First-principles data

| formula | space group | case | theory | K$_0$ [GPa] | experiment |
|---|---|---|---|---|---|
| tetragonal CdBe$_4$S$_5$ | I$\bar{4}$m2 | - | SevenNet-0 (machine-learned potential) | 80 | - |
| zinc telluride | - | - | PET-OMAD-S (machine-learned potential) | 49 | bulk modulus 51 GPa |
| tetragonal Al$_3$Co$_3$TaTi | P$\bar{4}$m2 | - | EAM (force field) | 145 | - |
| monoclinic LuScF$_6$ | P2/m | - | PET-MAD-S 1.6 (machine-learned potential) | 95 | - |
| Ga4AlAs5 | I-4 | - | PET-MAD-S 1.6+D3(BJ) (machine-learned potential) | 68 | - |
| ordered In0.5Ga0.25Al0.25Sb | R3m, No. 160 | - | PBEsol | 47 | - |
| platinum | - | - | revPBE | 233 | bulk modulus 278 GPa (compressibility) |
| Ba2NbSnO6 | P4/mmm | - | MACE-MPA-0 (machine-learned potential) | 108 | - |
| trigonal Al$_2$PAs | P3m1 | - | PBE | 74 | - |
| cubic titanium carbide | - | - | PET-OMat-S (machine-learned potential) | 241 | bulk modulus 242 GPa (NaCl structure, from elastic constants) |
| monoclinic Al$_5$Cu$_4$Ag | C2/m | - | PET-OMat-S (machine-learned potential) | 101 | - |
| rhombohedral RuSc$_2$LaO$_6$ | R3 | - | MACE-MPA-0+D3(BJ) (machine-learned potential) | 131 | - |
| trigonal GaSc$_5$N$_6$ | P3m1 | on the lattice of In5GaN6 | PBEsol | 108 | - |
| rhombohedral NiCoGe$_4$ | R$\bar{3}$m | - | LDA | 134 | - |
| ordered InGa0.5Al0.5O3 | P-6m2, No. 187 | - | SevenNet-l3i5 (machine-learned potential) | 171 | - |
| rhombohedral Sn$_2$NCl | R$\bar{3}$m | - | LDA | 67 | - |
| CdZn3O4 | Amm2 | - | PBE | 116 | - |
| orthorhombic PtTiSi$_2$ | Pmn2$_1$ | - | PET-OMAD-S (machine-learned potential) | 168 | - |
| hexagonal Zn$_4$KPO$_3$ | P$\bar{6}$m2 | - | MACE-MPA-0 (machine-learned potential) | 67 | - |
| B2 RuTi | - | - | MACE-MPA-0 (machine-learned potential) | 232 | - |
| rhombohedral Ti$_2$CO | R$\bar{3}$m | - | MACE-MPA-0 (machine-learned potential) | 213 | - |
| Cd2ZnSe3 | P3m1 | - | r2SCAN | 55 | - |
| rocksalt indium phosphide | - | - | PBEsol | 86 | bulk modulus 130 GPa (NaCl, high-pressure phase, extrapolated to zero pressure, ADXD) |
| 2H-tungsten diselenide | - | - | rVV10 | 52 | bulk modulus 72 GPa |
| GeSi5N8 | Pm | - | PET-OMat-S+D3(BJ) (machine-learned potential) | 227 | - |
| rutile (titanium dioxide) | - | - | PBE | 208 | bulk modulus 211 GPa (rutile) |
| Cu2ScN2I | I-4m2 | - | SevenNet-l3i5 (machine-learned potential) | 127 | - |
| gallium phosphide | - | - | GFN1-xTB (tight binding) | 69 | bulk modulus 88.7 GPa (zincblende) |
| ScInN2 | Fd-3m | - | PBE | 179 | - |
| rhombohedral TaHfAl$_4$C$_5$ | R3m | - | MACE-MPA-0 (machine-learned potential) | 219 | - |
| Fe3Co2Pt | P4/mmm | - | PET-OMat-S (machine-learned potential) | 189 | - |
| cubic Fe$_3$TiN | Pm$\bar{3}$m | - | MACE-MPA-0 (machine-learned potential) | 207 | - |